Computed values

At the PBEsol level, the neutral V_{O} defect (site 4 of 4) in SrTaNO2 [C2/m, No. 12] (40-atom supercell) shows a mean outward displacement of first-shell atoms from the defect site of -0.026 Å and a maximum atomic displacement in the host lattice of 0.263 Å.

At the LDA level, the (100) surface of CeO2 [I41/amd] (8.5 Å film) shows a theoretical Eg^dir of 1.735 eV. As measured, bulk CeO2 (cubic fluorite, Fm-3m) has a smallest direct gap of 3.27 eV (powder, UV-vis absorption).

According to PBEsol, the (11-20) surface of AuCuSn2 [P-3m1] (4.2 Å film) has a surface energy per unit area of 0.8 J/m2.

At the PBE level, the Zn_{Al} defect (6-fold site) in MgAl2O4 (magnesium aluminium oxide) [Imma, No. 74] (1 in every 8 substituted) shows a unit-cell edge length a of 5.759 Å, a b-axis lattice constant of 5.819 Å, a lattice constant c of 8.147 Å, an average distance from the dopant site to its 6 nearest neighbors of 2.076 Å and a change in average atomic volume of 1.922 %.